We ran MACE-MPA-0 (machine-learned potential) on ZrSi₄GeN₈ (I4̄, #82) (+0.8% (001) biaxial strain) and found that its volume is 11.1 Å³/atom.
When Al₂CuAuO₄ (P6̄m2, #187) (pressurized to 9 GPa) is calculated with PBEsol, the volume is 10.1 Å³/atom.
When GaN (pressurized to 4 GPa) is calculated with PBEsol, the volume is 11.1 Å³/atom. In experiments on GaN (P63mc) at ambient pressure, the volume is 11.52 Å³/atom (diffraction).
We ran PBE on MoNbN₂ (Pmm2, #25) and found that its volume is 10.5 Å³/atom.
We ran r²SCAN+rVV10 on 2H-WS₂ (P6₃/mmc, #194) (+3% (0001) biaxial strain) and found that its volume is 19.0 Å³/atom. When unstrained WS2 (P63/mmc) is measured, the volume is 17.68 Å³/atom (diffraction).
We ran PBEsol on Ru₃NbTa₂ (P4/mmm, #123) and found that its volume is 15.6 Å³/atom.
We ran MACE-MPA-0 (machine-learned potential) on In3GaN4 (P63mc) (+2% biaxial strain in the (10-10) plane) and found that its volume is 15.3 Å³/atom.
When Sn₂CuAu (P3̄m1, #164) ([0001] axis strained uniaxially by +3%) is calculated with PBEsol, the volume is 20.6 Å³/atom.
We ran PET-OMat-S (machine-learned potential) on VTiO₄ (I4̄m2, #119) (+3.6% (001) biaxial strain) and found that its volume is 11.9 Å³/atom.
When NiPdCo₅ (Cm, #8) is calculated with EAM (force field), the volume is 11.8 Å³/atom.
When Zr₃C₂ (P6₃/mmc, #194) (pressurized to 8 GPa) is calculated with PBEsol, the volume is 14.6 Å³/atom.
When Ba2ZrTiO6 (P4mm) is calculated with PET-MAD-S 1.6 (machine-learned potential), the volume is 13.9 Å³/atom.